DFT results

ZnMg2O3 (I4/mmm, no. 139), +3% shear strain between [001] and [110]
functional: PBEsol
remark: without LO-TO splitting
ω_max(Γ): 558 cm⁻¹

NbP (I41md, no. 109), +1.6% biaxial strain in the (001) plane, other dimensions held
functional: PBE
remark: without LO-TO splitting
ω_max(Γ): 371 cm⁻¹
measured: unstrained NbP (I41md): highest zone-centre phonon = 391 cm⁻¹ (single crystal, Raman at room temperature)

VNbSe5 (Pmn21, no. 31)
functional: PET-OMAD-S (machine-learned potential)
remark: doubtful: it relaxed to a cell whose proportions differ from the given one's by over 8%; without LO-TO splitting
ω_max(Γ): 327 cm⁻¹

AsPTe3 (C2/m, no. 12)
functional: PET-OMAD-S+D3(BJ) (machine-learned potential)
remark: without LO-TO splitting
ω_max(Γ): 271 cm⁻¹